First-principles data

Formula & Symmetry & Case & Theory & Theoretical direct band gap [eV] & experiment \\
\hline
orthorhombic Al2InP3 & Pmm2, no. 25 & (010) plane strained biaxially by -3.6%, remaining dimensions unchanged & PBE & 1.216 & - \\
rhombohedral Mg2GeSiO6 & R3, no. 146 & -3.6% (0001) biaxial strain & LDA & 5.310 & - \\
cubic perovskite SnPbO3 & - & - & HSE06@PBE & 3.929 & SnPbO3 (Fd-3m): band gap 2.8 eV (powder, UV-vis diffuse reflectance) \\
rutile HfO2 & P4_2/mnm, no. 136 & pressure: 3 GPa & HSE06@PBE & 5.779 & HfO2 (phase not stated) at ambient pressure: smallest direct gap 5.9 eV \\
Sn5S9Se & - & two-dimensional (2D) nanosheet, biaxial strain ε∥ = +1% & PBEsol & 1.160 & - \\
monoclinic In4S5Se & C2, no. 5 & +0.5% strain applied along the [100] axis & PBEsol & 0.465 & - \\
rhombohedral ZnCl2 & R-3m, no. 166 & at the lattice parameters of MnCl2 & mBJ & 6.207 & - \\
monoclinic Al4P3Sb & Cm, no. 8 & +1.2% shear deformation between [010] and [001] & PBEsol & 0.632 & - \\
beta-GaS & - & (0001) plane strained biaxially by +4.5%, remaining dimensions unchanged & LDA & 0.580 & unstrained GaS (P63/mmc): smallest direct gap 2.92 eV (modulated reflectance at room temperature) \\
rhombohedral Ge7Si3 & R3m, no. 160 & - & SCAN & 0.572 & - \\
berndtite (SnS2) & P-3m1, no. 164 & - & r²SCAN+D3(BJ) & 2.154 & smallest direct gap 2.88 eV (optical measurement) \\
trigonal Ga3InN4 & P3m1, no. 156 & - & PW91 & 0.739 & Ga3InN4 (alloy, P63mc): band gap 2.55 eV (film, 105 nm, 295 K, optical transmission) \\
rhombohedral ZnCdSeTe & R3m, no. 160 & -2.4% (10-10) biaxial strain & PBE+SOC & 0.452 & - \\
orthorhombic SSeI4 & Cmmm, no. 65 & - & PBE0@PBE & 2.183 & - \\
rhombohedral LiSbTe2 & R-3m, no. 166 & - & PBEsol & 0.719 & - \\
ZrHfO4 & P-4m2 & +2% biaxial strain in the (001) plane & GW (G₀W₀@PBE) & 5.518 & - \\